MACE-MPA-0 (machine-learned potential) run on AgPtZr6 (space group Pm-3, No. 200) finished: volume = 20.7 Å3/atom
PBEsol run on MgPt2W (space group P4/mmm, No. 123) finished: volume = 15.3 Å3/atom
LDA run on CuPt-ordered AlAs2Ga (space group R3m, No. 160) finished: volume = 22.4 Å3/atom
LDA run on Al2GeSe (space group I-42d, No. 122) finished: volume = 23.1 Å3/atom
EAM (force field) run on AgAl2Co4Cu (space group Cmmm, No. 65), biaxially strained by +3% in the (001) plane finished: volume = 14.0 Å3/atom
PBEsol run on BaCaSe2 (space group R-3m, No. 166) finished: volume = 30.0 Å3/atom
LDA run on Cu2MoNi (space group P4mm, No. 99) finished: volume = 11.8 Å3/atom
r2SCAN run on Au2Mg2Y (space group I4/mmm, No. 139) finished: volume = 21.3 Å3/atom
r2SCAN+SOC run on Pd4Si (space group Cmmm, No. 65) finished: volume = 15.2 Å3/atom
r2SCAN run on MoSbZn (space group I4mm, No. 107) finished: volume = 17.1 Å3/atom
PBEsol run on InO6SbTe (space group P312, No. 149) finished: volume = 16.0 Å3/atom
LDA run on MgNbNi2 (space group P4/mmm, No. 123) finished: volume = 14.1 Å3/atom
HSE06 run on BeZn2PbTe4 (space group P-42m) finished: volume = 31.3 Å3/atom
r2SCAN run on O6Pd2RaSr (space group P3m1, No. 156) finished: volume = 15.1 Å3/atom
r2SCAN run on C3Ca3Se (space group P-6m2, No. 187), biaxially strained by +1% in the (0001) plane finished: volume = 19.4 Å3/atom
r2SCAN run on MgO3Zn2 (space group P3m1, No. 156), P = 10 GPa finished: volume = 11.1 Å3/atom
r2SCAN+SOC run on A15 IrV3, -3% [001] uniaxial strain finished: volume = 13.2 Å3/atom [expt.: unstrained IrV3 (Pm-3n): volume 13.70 Å³/atom (diffraction)]
r2SCAN run on YSF (yttrium fluorosulfide) (space group P63mc, No. 186) finished: volume = 19.3 Å3/atom [expt.: YSF (P63/mmc): volume 19.88 Å³/atom (diffraction)]
r2SCAN+SOC run on MoTaW2 (space group Pm, No. 6) finished: volume = 16.3 Å3/atom
PET-MAD-S 1.6 (machine-learned potential) run on SrZn2InGa (space group I4mm) finished: volume = 22.0 Å3/atom
r2SCAN run on YSeF (yttrium fluoroselenide) (space group P-6m2, No. 187) finished: volume = 18.3 Å3/atom [expt.: YSeF (Pnma): volume 21.28 Å³/atom (diffraction)]
HSE06 run on VPt3 (space group Pm-3m), +1% uniaxial strain along [111] finished: volume = 14.9 Å3/atom [expt.: unstrained VPt3 (Pm-3m): volume 14.59 Å³/atom (diffraction)]
HISS run on BiI6In2Na (space group R3, No. 146) finished: volume = 44.2 Å3/atom
PBEsol run on rhombohedral perovskite LAO, biaxially strained by +0.8% in the (10-10) plane finished: volume = 10.9 Å3/atom [expt.: unstrained LaAlO3 (R-3c): volume 10.85 Å³/atom (diffraction)]
BLYP run on HfMg4O8Sn (space group F-43m, No. 216) finished: volume = 12.0 Å3/atom
PET-OMat-S (machine-learned potential) run on InN (indium nitride) (space group P-6m2, No. 187) finished: volume = 13.6 Å3/atom [expt.: InN (P63mc): volume 15.39 Å³/atom (diffraction)]
HSE06 run on AsCu2Mg2P (space group Imma, No. 74) finished: volume = 15.9 Å3/atom
EAM (force field) run on Ni3Pb (space group Pm-3m, No. 221) finished: volume = 16.0 Å3/atom
HSE06 run on AgPd2Sc3 (space group P4/mmm, No. 123) finished: volume = 18.7 Å3/atom
PBEsol run on Ca2PdPtGe6 (space group Amm2) finished: volume = 19.5 Å3/atom
rigid-ion Morse (force field) run on MgO2Zn (space group P-6m2, No. 187), +0.8% [1-100] uniaxial strain finished: volume = 11.0 Å3/atom
optB88-vdW run on AuIn3Sb2Te2 (space group P-4m2) finished: volume = 36.2 Å3/atom